Calculated properties

Calculations on Ti2ScN3 (No. 71) with r²SCAN yield a ρ of 5.02 g/cm3, a ΔE vs. competing phases of 19 meV atom⁻¹ and a total density of states (TDOS) at EF of 0.34 per eV per atom.

With r²SCAN, we obtain for Mg2BaSi2O7 (No. 15) a formation energy of -3.1 eV atom⁻¹.

Calculations on Mn8Ge (No. 69) with r2SCAN+rVV10 yield a calculated E_gap of 0.0 eV.

With r2SCAN+U, we obtain for the (10-11) face of alpha-quartz-type BeF2 a specific surface energy of 0.8 J m⁻².

With r²SCAN, we obtain for YbPd3 (Pm-3m) a ρ of 12.07 g/cm3, an E_coh of 4.32 eV atom⁻¹ and a total density of states (TDOS) at EF of 1.71 per eV per atom.

Calculations on PdTl2Se2 (No. 55) with r²SCAN yield a bulk modulus B of 39 GPa.

With r2SCAN+rVV10, we obtain for La2InSi2 (Pbam) a formation energy of -0.8 eV atom⁻¹.

Calculations on K2NiF4-type Ca2GeO4 with r2SCAN0 yield a formation energy of -2.7 eV atom⁻¹.

With Boltzmann equation in r2SCAN, with Cs's mass set to 23, we obtain for Pd2CsO3 (No. 166) (temperature: 300, mass of: Cs, mass: 23.0) a share of κ_lat due to interband phonon tunnelling at 300 K (r2SCAN, Boltzmann equation, mass substitution on one element) of 1.94 %, a relative weight of four-phonon processes in the scattering of heat-conducting phonons at 300 K after changing the mass of one atomic species (r2SCAN Boltzmann transport) of 8.4 %, a phonon MFP at 50% κL accumulation at 300 K from the r2SCAN BTE with the atomic mass of one element modified of 59.5 nm, a r2SCAN phonon thermal conductivity in the a direction at 300 K from Boltzmann transport theory with one element's mass artificially altered of 15.83 W m⁻¹ K⁻¹, a phonon thermal conductivity along the b axis at T = 300 K from r²SCAN Boltzmann transport calculations with the mass of one atomic species modified of 15.83 W m⁻¹ K⁻¹ and a r²SCAN Boltzmann transport lattice thermal conductivity κ_lat along c at 300 K with an artificial mass for one element of 3.16 W m⁻¹ K⁻¹.

Calculations on Ge3Te4 (No. 166) with r2SCAN+rVV10 (remark: without scattering by electrons; metallic, and in good metals electrons carry most of the heat; the lattice part leaves out scattering by electrons, so may be too high) yield an electronic part of the thermal conductivity (WF law, r2SCAN, 300 K) of 10.00 W m⁻¹ K⁻¹, a lattice thermal conductivity along the c axis at 300 K (BTE, r2SCAN) of 0.56 W m⁻¹ K⁻¹ and a κ_lat along the highest-conductivity axis (T = 300 K, r2SCAN+rVV10) of 2.4 W m⁻¹ K⁻¹.

Experiment gives CuIn0.5Ga0.5Te2 (alloy, I-42d) a band gap of 1.27 eV (film, optical absorption). With HSE06, we obtain for ordered CuIn0.5Ga0.5Te2 (No. 121) a calculated minimum direct band gap of 0.80 eV.

With G₀W₀@r2SCAN, we obtain for chalcopyrite MgSiP2 (I-42d) a calculated G0W0+SOC direct band gap of 2.31 eV and a calculated energy of the minimum direct gap above Eg in G₀W₀ with SO coupling of 0.00 eV.

Calculations on antiperovskite La3InO (Pm-3m) with r²SCAN yield a ρ of 6.92 g/cm3, a ΔE vs. competing phases of -64 meV atom⁻¹, an E_coh of 5.00 eV atom⁻¹ and a total density of states (TDOS) at EF of 0.53 per eV per atom.

With HSE06, we obtain for Cu2BeGeSe4 (I-42m) a formation energy of -0.5 eV atom⁻¹.

Calculations on PdAg2 (C2/m) with r²SCAN yield a formation energy of -0.1 eV atom⁻¹.

Calculations on the (101) face of Sn2CdBeP4 (No. 82) with r2SCAN+rVV10 (remark: may be polar) yield a specific surface energy of 1.0 J m⁻².

Calculations on Ni9In3H2 (P-3m1) with r²SCAN (remark: the magnetic order is undecided) yield a maximum on-site magnetic moment of 0.14 μB, a magnetic polarization J of 0.06 T, an absolute spin polarisation at the Fermi level of 63 % and an E(lowest non-FM order) − E(FM) of 2 meV per magnetic atom.

Calculations on SnCr2TeO8 (No. 65) (temperature: 300) with HSE06 (remark: without scattering by spins) yield a BTE-calculated κ_latt in the direction of easiest heat flow at 300 K (DFT-HSE06) of 50.18 W m⁻¹ K⁻¹, an isotropic average of κl at 300 K in the absence of isotopic disorder (HSE06 Boltzmann transport calculation) of 39.04 W m⁻¹ K⁻¹, a κL along a at 300 K (HSE06, BTE) of 36.09 W m⁻¹ K⁻¹, a κ_lat along the b axis at 300 K from the phonon Boltzmann equation in HSE06 of 26.38 W m⁻¹ K⁻¹ and a c-axis lattice thermal conductivity at 300 K from the Boltzmann transport equation with HSE06 of 50.18 W m⁻¹ K⁻¹.

Experiment gives AuGa2 (Fm-3m) a volume of 18.57 Å³/atom (diffraction). With r²SCAN, we obtain for AuGa2 (Fm-3m) a V/N of 19 Å^3/atom.

With r²SCAN, we obtain for Ga2CoZr6 (No. 189) a second-largest principal plasma energy ħω_p as a fraction of the largest of 0.42, a solar absorptance of a flat surface of 42 %, a light transmittance τv of a layer of thickness 10 nm under daylight illumination of 23 %, a plasmonic quality factor −ε1/ε2 at 633 nm of 0.00, a R at 633 nm of 52 % and a 633 nm reflectivity contrast between light polarizations of 4 points.

With r2SCAN+rVV10, we obtain for SrPdPtAs2 (P21/c) a formation energy of -0.8 eV atom⁻¹.

Calculations on CdTbKTe3 (No. 63) with r2SCAN+rVV10 yield a V/N of 34 Å^3/atom.

With r2SCAN+rVV10, we obtain for the (010) face of Sc5Sb4Te (No. 71) a vacuum work function of 3.9 eV.

Calculations on Mg3Ag3Ga8 (Immm) with r²SCAN yield a ħω_p (r²SCAN) of 5.12 eV, a r2SCAN resistivity of a square wire of width 8 nm at 300 K of 29.1 micro-ohm cm, a Ziman resistivity ρe-ph at T = 77 K (r²SCAN) of 3.50 micro-ohm cm, a Drude mean free time of electrons at 300 K from the r2SCAN functional of 10.5 fs, a temperature coefficient of the phonon-limited resistivity at 300 K in r2SCAN of 0.349 % per K and a resistivity anisotropy ρ_max/ρ_min (r2SCAN) of 1.73.